Computed values

Measurements on Mg2Si (antifluorite, Fm-3m) find a band gap of 0.77 eV (0 K, indirect). When Ni2In-type Mg2Si is calculated with DFT (PBEsol), the theoretical band gap is 0.00 eV. We ran DFT (PBEsol) on Ga4Te3Se3 (P1) (at 6 GPa) and found that its theoretical band gap is 0.73 eV. We ran r2SCANh on Fr2MoAgCl6 (Fm-3m) (on the lattice of Fr2MoAgBr6) and found that its theoretical band gap is 2.32 eV. We ran HSE06 hybrid DFT on BeCd3STe3 (P3m1) and found that its theoretical band gap is 1.25 eV. When tetragonal Al3NAs2 (I-4m2) (under biaxial strain of +4.5% in the (001) plane, other dimensions fixed) is calculated with evGW0@r2SCAN, the theoretical band gap is 1.39 eV. Measurements on unstrained HfSiO4 (amorphous) find a band gap of 6.0 eV. We ran B3PW91 on hafnon (HfSiO4) (+0.5% axial strain in the [001] direction) and found that its theoretical band gap is 7.45 eV. When Hf8Rh2AgAu (I4/mmm) is calculated with HISS, the theoretical band gap is 0.00 eV. We ran DFT (PBEsol) on orthorhombic Mg2Cd2HgSe5 (Imm2) and found that its theoretical band gap is 0.90 eV. When orthorhombic YTiB4 (Pmmm) (1/1 SL) is calculated with PBEsol+DMFT, the theoretical band gap is 0.00 eV. We ran DFT (PBEsol) on rhombohedral CaMgTl2Cl6 (R-3) and found that its theoretical band gap is 4.21 eV. As measured, unstrained Ga2S3 (α, monoclinic, Cc) has an optical gap of 3.44 eV. We ran M11 on monoclinic Ga2S3 (Cc) (-1% uniaxial strain along [010]) and found that its theoretical band gap is 7.83 eV. We ran DFT-LDA on ZrTaIr6 (P4/mmm) and found that its theoretical band gap is 0.00 eV. We ran LAK on fluorite-type CoSi2 ((001) in-plane biaxial strain of -1%) and found that its theoretical band gap is 0.00 eV. When CdBe6S7 (R3m) is calculated with r2SCAN meta-GGA, the theoretical band gap is 2.11 eV. Experiment gives Al0.2In0.8P (P63mc) a band gap of 1.8 eV (nanostructure, 300 K, broad cathodoluminescence peak assigned to the shell). When rhombohedral In4AlP5 (R3m) is calculated with GW (G₀W₀@r2SCAN), the theoretical band gap is 1.75 eV. When trigonal Zr3S2Se4 (P3m1) is calculated with HLE17, the theoretical band gap is 0.73 eV. When triclinic Ba3Hf3Sb2P4 (P-1) is calculated with HSE06 hybrid DFT, the theoretical band gap is 0.00 eV. We ran LDA (VWN) on Mg2Co3Ga (R-3m) and found that its theoretical band gap is 0.00 eV. We ran AK13 on hexagonal Al3PAs2 (P6_3mc) (-3% axial strain in the [1-100] direction) and found that its theoretical band gap is 2.40 eV. When trigonal ZrSn2S5Se (P3m1) is calculated with optB88-vdW, the theoretical band gap is 0.48 eV. We ran HSE06 hybrid DFT on rhombohedral ScAlN2 (R-3m) (at a pressure of 2.5 GPa) and found that its theoretical band gap is 1.84 eV. We ran DD-RSH-CAM on KGe2H3O5 (P1) and found that its theoretical band gap is 5.60 eV. We ran HSE06 hybrid DFT on tetragonal Na3PO4 (I-42m) and found that its theoretical band gap is 5.64 eV. When LaTaO4 (Cmc21) (-1.2% biaxial strain in the (010) plane) is calculated with RS-DDH+SOC, the theoretical band gap is 5.41 eV. We ran r2SCAN meta-GGA on monoclinic CaMn2Sb2 (P2_1/m) (remark: doubtful: it relaxed to a cell whose proportions differ from the given one's by over 8%) and found that its theoretical band gap is 0.00 eV. We ran HSE06 hybrid DFT on tetragonal TaNbPd2 (P4mm) (using the TaVPd2 cell parameters) and found that its theoretical band gap is 0.00 eV. When rhombohedral NiHgF6 (R-3) is calculated with GW (G₀W₀@r2SCAN), the theoretical band gap is 3.45 eV. When monoclinic AlGaTe3 (Cc) ((100) in-plane biaxial strain of +2%) is calculated with HSE06 hybrid DFT, the theoretical band gap is 1.23 eV. When Rb2NaAgTiSe4 (C222) is calculated with DD-RSH-CAM+SOC, the theoretical band gap is 3.34 eV. We ran HISS on trigonal LiZrSe2 (P-3m1) and found that its theoretical band gap is 0.00 eV. We ran HSE06+D3(BJ) on monoclinic InGaS2 (Cm) and found that its theoretical band gap is 2.25 eV. We ran HISS on tetragonal Fe2CoGe (P4/mmm) ((100) in-plane biaxial strain of +0.5%) and found that its theoretical band gap is 0.00 eV.